First-principles data

1. beta-bismuth niobate, platinum atom occupying a niobium lattice site (site 1 of 2), 1 in 4: optB88-vdW calculated maximum bandgap in the neighbourhood of the Fermi energy 1.488 eV, calculated gap between the highest occupied and lowest unoccupied levels 0.000 eV; vs measured: BiNbO4 (P-1): optical gap = 3.36 eV (at an unstated temperature, by diffuse reflectance, on a polycrystal)
2. CuK2Br3 (Pnma), selenium atom occupying a bromine lattice site (site 1 of 3), 1 in 24: HSE06 hybrid DFT calculated maximum bandgap in the neighbourhood of the Fermi energy 2.270 eV, net spin magnetisation per cell 1 μ_B, largest local spin magnetic moment μ_spin 0.406 μ_B
3. Sr3GeSe4 (Pmn2_1), neutral interstitial oxygen atom, 32-atom cell: HISS calculated maximum bandgap in the neighbourhood of the Fermi energy 2.602 eV, calculated gap between the highest occupied and lowest unoccupied levels 2.602 eV
4. KNa2SbCl6 (R3), neutral Cl interstitial, 30-atom cell: DFT-LDA calculated maximum bandgap in the neighbourhood of the Fermi energy 2.752 eV, calculated gap between the highest occupied and lowest unoccupied levels 0.000 eV
5. ScY2N3 (Cmc2_1), cadmium atom occupying a scandium lattice site, 16.7% Cd: HSE06 hybrid DFT (remark: doubtful: the k-mesh, or the interpolation on it, may be too coarse) calculated maximum bandgap in the neighbourhood of the Fermi energy 1.854 eV
6. Tl3Cs2Br5 (C2/m), lead atom occupying a thallium lattice site (6-fold site), 1 in 9: HLE17 calculated maximum bandgap in the neighbourhood of the Fermi energy 3.670 eV, calculated gap between the highest occupied and lowest unoccupied levels 0.000 eV
7. ordered Ga0.6Al0.4As0.6Sb0.4 (Imm2): optB86b-vdW calculated maximum bandgap in the neighbourhood of the Fermi energy 0.294 eV, calculated gap between the highest occupied and lowest unoccupied levels 0.294 eV
8. Tl2PdF6 (P-3m1), lead atom occupying a thallium lattice site, 1 in 6: optB88-vdW (remark: doubtful: the result may owe much to the strain of another method's geometry) calculated maximum bandgap in the neighbourhood of the Fermi energy 1.586 eV, calculated gap between the highest occupied and lowest unoccupied levels 0.122 eV
9. Y2C3N6 (C2/m), Mn substituting for Y, 1 in 6: r2SCAN meta-GGA calculated maximum bandgap in the neighbourhood of the Fermi energy 1.562 eV, calculated gap between the highest occupied and lowest unoccupied levels 0.365 eV
10. GaBiO3 (Pcca), aluminum atom occupying a gallium lattice site, 25% Al: r2SCAN+D4 calculated maximum bandgap in the neighbourhood of the Fermi energy 2.512 eV, calculated gap between the highest occupied and lowest unoccupied levels 2.512 eV
11. Sc2Se3 (R-3), neutral Sc vacancy (site 2 of 3), 40-atom cell: DFT-LDA calculated maximum bandgap in the neighbourhood of the Fermi energy 0.964 eV, calculated gap between the highest occupied and lowest unoccupied levels 0.000 eV; vs measured: undoped Sc2Se3 (Fddd): band gap = 2.13 eV
12. ordered PbSe0.5Te0.5 (Imma): HSE06 hybrid DFT calculated maximum bandgap in the neighbourhood of the Fermi energy 0.594 eV, calculated gap between the highest occupied and lowest unoccupied levels 0.594 eV; vs measured: PbSe0.5Te0.5 (alloy, Fm-3m): band gap = 0.3 eV (300 K, optical gap)
13. CrKSeTe (R3m), neutral selenium vacancy, 28-atom cell: r2SCAN+rVV10 calculated maximum bandgap in the neighbourhood of the Fermi energy 0.390 eV, calculated gap between the highest occupied and lowest unoccupied levels 0.000 eV
14. AgNCO (P2_1/m): HSE06+D3(BJ) calculated maximum bandgap in the neighbourhood of the Fermi energy 4.465 eV, calculated gap between the highest occupied and lowest unoccupied levels 4.465 eV
15. alpha-silver gallium oxide (R-3m), boron atom occupying a gallium lattice site, 1 in 7: HSE06 hybrid DFT calculated maximum bandgap in the neighbourhood of the Fermi energy 1.847 eV, calculated gap between the highest occupied and lowest unoccupied levels 1.847 eV; vs measured: undoped AgGaO2 (α, R-3m): band gap = 2.4 eV
16. Al4In3P2As5 (P1), selenium atom occupying a phosphorus lattice site (site 2 of 2), 1 in 4: HSE06 hybrid DFT calculated maximum bandgap in the neighbourhood of the Fermi energy 1.706 eV, calculated gap between the highest occupied and lowest unoccupied levels 0.000 eV
17. AgScSrTe3 (P2_1/m): r2SCAN+D3(BJ) calculated maximum bandgap in the neighbourhood of the Fermi energy 0.600 eV, calculated gap between the highest occupied and lowest unoccupied levels 0.600 eV
18. Pb2CsF5 (I4/mmm), oxygen atom occupying a fluorine lattice site (4-fold site), 1 in 20: HSE06 hybrid DFT calculated maximum bandgap in the neighbourhood of the Fermi energy 3.309 eV, calculated gap between the highest occupied and lowest unoccupied levels 0.000 eV
19. magnesium aluminate (I4_1/amd): GW (G₀W₀@r2SCAN) calculated maximum bandgap in the neighbourhood of the Fermi energy 8.154 eV, calculated gap between the highest occupied and lowest unoccupied levels 8.154 eV
20. KNaTl2Br4 (P2/m), Cd substituting for Tl (site 1 of 2), 1 in 8: HSE06 hybrid DFT calculated maximum bandgap in the neighbourhood of the Fermi energy 1.468 eV, calculated gap between the highest occupied and lowest unoccupied levels 1.259 eV, net spin magnetisation per cell 1 μ_B, largest local spin magnetic moment μ_spin 0.340 μ_B
21. ordered InCl0.25I0.75 (Cmmm), palladium atom occupying an indium lattice site (next to 1 Cl and 5 I), 1 in 16: HSE06 hybrid DFT (remark: doubtful: the cells may differ in a second way, such as a distortion that only some of them made, so their differences needn't come from the stated change) calculated maximum bandgap in the neighbourhood of the Fermi energy 1.194 eV, calculated gap between the highest occupied and lowest unoccupied levels 1.194 eV
22. ordered ZnS0.25Te0.75 (P3m1): DFT-LDA calculated maximum bandgap in the neighbourhood of the Fermi energy 0.278 eV, calculated gap between the highest occupied and lowest unoccupied levels 0.278 eV
23. ordered ZnSn0.5Si0.5P2 (I-4), arsenic atom occupying a phosphorus lattice site, 1 in 16: HSE06 hybrid DFT calculated maximum bandgap in the neighbourhood of the Fermi energy 1.921 eV, calculated gap between the highest occupied and lowest unoccupied levels 1.921 eV
24. ordered Cd0.25Hg0.75Se (I-42m): r2SCAN0 calculated maximum bandgap in the neighbourhood of the Fermi energy 0.968 eV, calculated gap between the highest occupied and lowest unoccupied levels 0.968 eV